compound; symmetry; case; lab value; method; result
HfPtSe3Te; C2/m; -; -; r²SCAN+D3(BJ); "lattice constant a 25.94 Å; lattice constant b 3.759 Å; lattice constant c 6.258 Å; density 8.208 g/cm³; mean distance to the nearest neighbour 2.571 Å; β of the conventional cell 101.8 °"
Hf2ZrN; Pnna; -; -; r2SCAN; "lattice constant a 5.611 Å; lattice constant b 5.155 Å; lattice constant c 9.807 Å; density 10.82 g/cm³; mean distance to the nearest neighbour 2.240 Å; shortest distance between two atoms 2.225 Å"
NiCu2In; P4/mmm; -; -; r2SCAN; "lattice constant a 3.707 Å; lattice constant c 3.884 Å"
BaIr2As2; I4/mmm; -; a = 4.052, c = 12.787 Å (polycrystal, 295 K, powder X-ray diffraction); r2SCAN; "lattice constant a 4.068 Å; lattice constant c 13.00 Å; density 10.37 g/cm³; mean distance to the nearest neighbour 2.653 Å; shortest distance between two atoms 2.459 Å"
GaAlP2; C2; In substituting for Al (site 2 of 3), 1 in 9; -; r2SCAN; "lattice constant a 5.487 Å; lattice constant b 16.47 Å; lattice constant c 5.490 Å; mean distance from the doped site to its 4 nearest neighbours 2.508 Å; change in volume per atom 1.262 %"
V3SiC; Cmcm; C-site N (N_C), 1/6 substitution; -; r2SCAN; "lattice constant a 3.038 Å; lattice constant b 9.714 Å; lattice constant c 7.739 Å; mean distance from the doped site to its 6 nearest neighbours 2.008 Å; change in volume per atom -0.335 %"
TiPd7Cu4; P-3m1; In substituting for Pd (next to 4 Cu, 7 Pd and 3 Ti), 14.3% In; -; r2SCAN; "lattice constant a 4.353 Å; lattice constant c 10.54 Å; mean distance from the doped site to its 14 nearest neighbours 2.865 Å; change in volume per atom 3.697 %"
Au3Cu2; I4/mmm; -; -; r2SCAN; "lattice constant a 2.876 Å; lattice constant c 18.31 Å; density 15.74 g/cm³; mean distance to the nearest neighbour 2.678 Å; shortest distance between two atoms 2.675 Å"